Calculated properties

We ran PBE+D3 on In3GaAs4 in P-43m (-0.8% uniaxial strain along [111]) and found that its V/N is 27.2 Å³ per atom. When MoSi2-type TaNi2 (at 10 GPa) is calculated with GGA-PBEsol, the calculated band gap Eg is 0.00 eV. We ran HSE06@PBE on bixbyite In2O3 in Ia-3, no. 206 and found that its calculated band gap Eg is 2.50 eV. In experiments on it, the band gap is 2.61 eV (indirect). When 2H-ZnS (-2% uniaxial strain along [11-20]) is calculated with GGA-PBEsol (remark: without LO-TO splitting), the highest optical phonon frequency at Γ is 339 1/cm. In experiments on unstrained ZnS (F-43m), the highest zone-centre phonon is 277.5 cm⁻¹ (16 K, Raman scattering). We ran GGA-PBE on TaNb2VO10 in Pm, no. 6 and found that its formation energy per atom is -2.58 eV atom⁻¹. When TiF2Cl2 in Cmmm, no. 65 (-1% biaxial strain in the (010) plane) is calculated with DFT-LDA (remark: doubtful), the directional harmonic mean hole mass ⟨1/mh*⟩⁻¹ is 1.405 m_e. When Mg2SnSiN4 in I-4, no. 82 (+1.6% uniaxial strain along [001], other dimensions held) is calculated with PET-OMAD-S+D3(BJ) (machine-learned potential), the strain-induced change in total energy is 1.732 meV per atom and the applied uniaxial stress (σ > 0 for tension) is 2.894 GPa. We ran PW91 on ordered Ga0.5Al0.5N in R3m, no. 160 (+3% biaxial strain in the (0001) plane) (remark: without LO-TO splitting) and found that its highest optical phonon frequency at Γ is 687 1/cm. When V2ReO6 in P42/mnm, no. 136 is calculated with PBE+U, the formation energy per atom is -2.32 eV atom⁻¹. When NaLi2CuTiSe4 in P-42m, no. 111 is calculated with DFT-LDA, the calculated min. direct gap is 1.817 eV. When Mn3Ni2AgP3 in Amm2, no. 38 is calculated with DFT-LDA, the magnetization M is 0.67 μB per atom. When CaPbS2 in P4/mmm, no. 123 is calculated with revPBE, the V/N is 26.1 Å³ per atom.